KSbF6 (P42/mcm): theory against experiment

Lattice constant a. Calculations give 5.246 Å with DFT-PBEsol. Experiment gives 5.16 Å (single crystal, single-crystal X-ray diffraction).

Lattice constant c. Calculations give 9.818 Å with DFT-PBEsol. Measurements give 10.07 Å (single crystal, single-crystal X-ray diffraction).